Calculated properties

## SrCoO6Br in P312, +0.5% [0001] uniaxial strain
GGA-PBEsol results
remark: doubtful
static relative permittivity: 13

## CdGaAsSe in R3m
PBEsol0 results
computed direct gap E_g,dir: 1.591 eV

## La3AlS in Pm-3m, in the La3ScS lattice
M06-SX results
near-Fermi-level density of states (DOS, window half-width ≈ 0.2 eV): 0.393 states/eV per atom

## BaCdAu2Ga in I-4m2
HSE06 results
average volume per atom: 25 A^3/atom

## BaSr2O3 in Immm
GGA-PBEsol results
Voigt–Reuss–Hill shear modulus: 49.77 GPa
VRH Young's modulus: 125.4 GPa
VRH Poisson's ratio: 0.260
longitudinal sound velocity v_l (polycrystalline): 5.284 km/s
aggregate shear-wave velocity V_S: 3.010 km/s

## InTaF6 in R-3m
SevenNet-l3i5 (machine-learned potential) results
remark: without LO-TO splitting
highest Γ-point phonon frequency: 651 cm^-1

## KOsF6 in R-3
r2SCAN+SOC results
largest local spin magnetic moment μ_spin: 2.213 μ_B
magnitude of the largest atomic orbital magnetic moment: 0.098 μ_B

## CuZnIn2 in P63/mmc
GGA-PBEsol results
formation enthalpy: 0.1 eV atom⁻¹

## HfMnGa in I4mm
LDA results
computed VBM–CBM gap: 0.0 eV

## Fe2NiPd in Cmmm, on the lattice of Fe2PtPd
BLYP results
net magnetic moment μ: 1.7 μB/atom

## KAlSeS in C2
r²SCAN results
remark: doubtful
hole effective mass m_h* harmonically averaged over directions: 2.512 mₑ

## SrRhP in P-6m2
LAK results
remark: doubtful
average Fermi velocity: 3.518 10⁵ m/s

## Cd2Au3Si in R-3m, on the lattice of Cd2Ni3Si
GGA-PBEsol results
lowest optical-branch frequency at the BZ center (negative for an imaginary mode): -86.62 cm^-1

## Hf5Mg in P4/mmm
HSE06 results
remark: without LO-TO splitting
highest Γ-point phonon frequency: 234 cm^-1

## TiPtSSe3 in Pm
rVV10 results
remark: without LO-TO splitting
highest Γ-point phonon frequency: 396 cm^-1

## TiNi5 in Cmmm, -1% [001] uniaxial strain
GGA-PBEsol results
average volume per atom: 11 A^3/atom

## Sc2AsTe in P63/mmc, -1% biaxial strain in the (0001) plane
r²SCAN results
ε_⊥ (normal to the (0001) plane): 0.768 %

## CdSn3S4 in P4/mmm
PET-OMat-S (machine-learned potential) results
remark: without LO-TO splitting
highest Γ-point phonon frequency: 230 cm^-1

## Sr3Si5 in P-62m
GGA-PBEsol results
near-Fermi-level density of states (DOS, window half-width ≈ 0.2 eV): 0.380 states/eV per atom
Voigt–Reuss–Hill shear modulus: 36.75 GPa
VRH Young's modulus: 88.27 GPa
elastic stiffness coefficient c11: 102.0 GPa
elastic stiffness coefficient c12: 22.28 GPa
elastic stiffness coefficient c13: 27.58 GPa

## TiNbVBi in I4/mmm, -0.5% biaxial strain in the (100) plane
LDA results
near-Fermi-level density of states (DOS, window half-width ≈ 0.2 eV): 0.818 states/eV per atom

## CdSnAsSb in R3m, +4.5% uniaxial strain along [0001], other dimensions held
BLYP results
near-Fermi-level density of states (DOS, window half-width ≈ 0.2 eV): 0.100 states/eV per atom
strain-induced change in total energy: 9.941 meV/atom
stress along the uniaxial loading direction (positive for tension): 1.744 GPa

## anti-ReO3 Cu3N
LDA results
average volume per atom: 13 A^3/atom
measured: volume = 13.87 Å³/atom (diffraction)

## V2FePd5 in I4/mmm, on the lattice of Co2FePd5
WC results
computed VBM–CBM gap: 0.0 eV

## CuAgGeS2Te in Cm, +3% biaxial (010) strain at constant perpendicular cell length
r2SCANh results
computed direct gap E_g,dir: 1.014 eV
strain-induced change in total energy: 17.01 meV/atom
mean in-plane stress σ_∥ (positive = tensile): 3.636 GPa

## Zr2CoNi in P21/m, 12 GPa
EAM (force field) results
remark: doubtful: it relaxed to a cell whose proportions differ from the given one's by over 8%; without LO-TO splitting
highest Γ-point phonon frequency: 321 cm^-1

## Rb2ZrCl6 in R-3
HSE06 results
computed direct gap E_g,dir: 5.032 eV

## Fr2RbBiH2F4 in I4/mmm
r²SCAN results
lowest optical-branch frequency at the BZ center (negative for an imaginary mode): -102.8 cm^-1
mean high-frequency relative permittivity: 2.871
zero-frequency electronic refractive index (directional average): 1.694
Δn (n_e − n_o): 0.215

## Si6GeC5 in P31m
HSE06 results
remark: without LO-TO splitting
highest Γ-point phonon frequency: 828 cm^-1

## Hf4Al3 in P6/mmm
GGA-PBEsol results
near-Fermi-level density of states (DOS, window half-width ≈ 0.2 eV): 0.425 states/eV per atom

## Ag2HgSiTe4 in I-42m
HSE06 results
average volume per atom: 32 A^3/atom

## ZrNiZnAl in P-6m2
LDA results
near-Fermi-level density of states (DOS, window half-width ≈ 0.2 eV): 0.337 states/eV per atom

## Mg2Si3GeO10 in P-1
DD-r2SCANH results
computed direct gap E_g,dir: 8.694 eV